First-principles data

Fe3Co2Ni [P-3m1]
functional: r2SCAN+rVV10
magnetization M: 2.26 μB per atom

CaCu3HfTc3O12 [P1]
functional: r2SCAN+U
heat of formation: -1.88 eV atom⁻¹

Fr3(TeO3)At [P3], (02-21) surface
functional: r2SCAN
surface energy per unit area: 0.14 J/m^2

Cs4AgI3(321) surface [Im-3m]
functional: r2SCAN
surface energy per unit area: 0.15 J/m^2

Ac4NiMn3O12 [P4/mnc]
functional: r2SCAN+U
shear modulus G: 85 GPa
modulus of elasticity in tension: 218 GPa

fcc gallium
functional: r2SCAN
V/N: 17.8 Å³ per atom
experiment: Ga (Cmcm): volume 18.63 Å³/atom (220 K, diffraction)

In2HfO5 [P2_1/c]
functional: r2SCAN
heat of formation: -2.52 eV atom⁻¹

Y2CoSe [Cmcm]
functional: r2SCAN
V/N: 22.8 Å³ per atom

cobalt monosilicide (CoSi) [P2_1/c], (102) surface plane, spin-unpolarized
functional: r2SCAN
work function Φ: 5.05 eV
experiment: CoSi (P213): work function 4.87 eV (polycrystal)

NiZr2O5 [P2/m]
functional: r2SCAN+U
heat of formation: -3.00 eV atom⁻¹

RuWO6 [P-1]
functional: r2SCAN+rVV10
maximum on-site magnetic moment: 0.82 μB
magnetisation μ_0M: 0.00 T
magnitude of the spin polarization at the Fermi level: 0.00 %

HfV6Te8 [P-3m1]
functional: r2SCAN+rVV10
maximum on-site magnetic moment: 2.49 μB
magnetisation μ_0M: 0.00 T
lowest energy among non-FM spin configurations, referenced to FM: -159 meV per magnetic atom